ordered AlP0.75As0.25 (Pmm2, orthorhombic)
functional: PBEsol+D3
calculated smallest direct gap: 1.353 eV

NaK3Cs2H4F2 (C2, monoclinic), biaxially strained by +1.5% in the (001) plane, cell otherwise fixed
functional: HSE06
calculated smallest direct gap: 4.258 eV

ScGaN2 (R-3m), +2% uniaxial strain along [0001], other dimensions held
functional: r²SCAN
calculated smallest direct gap: 3.147 eV

Zn2CdBe2S5 (R3m, rhombohedral), at a pressure of 8 GPa
functional: mBEEF
calculated smallest direct gap: 3.067 eV

ordered Cs0.5K0.5F (R-3m, rhombohedral)
functional: PBEsol
calculated smallest direct gap: 5.908 eV

V2CaO6 (C2/m, monoclinic), (001) in-plane biaxial strain of -3%
functional: TASK
calculated smallest direct gap: 3.660 eV

TiAg3KSe4 (P-43m, cubic)
functional: PBEsol+SOC
calculated smallest direct gap: 1.708 eV

In3GaSe2S2 (R3m)
functional: rVV10
calculated smallest direct gap: 0.271 eV

Zn2Mg2S3Se (Pm, monoclinic), under uniaxial strain of +1.6% in the [010] direction, other dimensions fixed
functional: HSE06
calculated smallest direct gap: 3.369 eV

HfOSe (P4/nmm), on the lattice of HfOS
functional: HSE06
calculated smallest direct gap: 1.170 eV

PtY2N2 (I4/mmm, tetragonal)
functional: HSE06
remark: doubtful
calculated smallest direct gap: 0.612 eV

CdHgC4N4S4 (I-4, tetragonal), under uniaxial strain of +3% in the [100] direction, other dimensions fixed
functional: LDA
calculated smallest direct gap: 2.573 eV
measured: unstrained CdHgC4N4S4 (I-4): band gap = 3.27 eV

chalcopyrite GaCuSe2 (I-42d, tetragonal), at a pressure of 1 GPa
functional: HSE06
calculated smallest direct gap: 1.410 eV
measured: GaCuSe2 (chalcopyrite, I-42d) at ambient pressure: band gap = 1.68 eV

ordered GaTe0.5S0.5 (P63mc, hexagonal), (0001) in-plane biaxial strain of +0.8%
functional: r2SCAN+D4
calculated smallest direct gap: 1.033 eV

Li2CaBaP2 (P-3m1, trigonal)
functional: PBEsol
calculated smallest direct gap: 0.915 eV

Cd3BeTe3Se (R3m, rhombohedral)
functional: HSE06
calculated smallest direct gap: 1.872 eV

AcSr2NaTe2Se2 (P2/m, monoclinic), +3% uniaxial deformation along [010]
functional: optB86b-vdW
calculated smallest direct gap: 1.292 eV

MoInO4F (C2/m, monoclinic), at a pressure of 6 GPa
functional: DD-RSH-CAM
calculated smallest direct gap: 7.173 eV

B6O (R-3m, rhombohedral), at a pressure of 6 GPa
functional: SCAN
calculated smallest direct gap: 2.196 eV

AlB6N4P3 (R3m), +3% biaxial strain in the (0001) plane
functional: HSE06
calculated smallest direct gap: 1.710 eV
energy relative to the unstrained cell: 25.88 meV/atom
mean in-plane stress, positive in tension: 14.50 GPa

Ge2S3 (R-3, rhombohedral), -1% uniaxial deformation along [0001]
functional: LDA
calculated smallest direct gap: 0.391 eV

Al2GaP2N (Imm2, orthorhombic)
functional: LAK
calculated smallest direct gap: 1.538 eV

Ga3AlP3As (R3m)
functional: HSE06
calculated smallest direct gap: 2.353 eV

AuNaRb2O (P4/mmm, tetragonal), same cell size and shape as K2NaAuO
functional: LDA
remark: doubtful: the gap is so narrow that the bands may be crossed or inverted
calculated smallest direct gap: 0.175 eV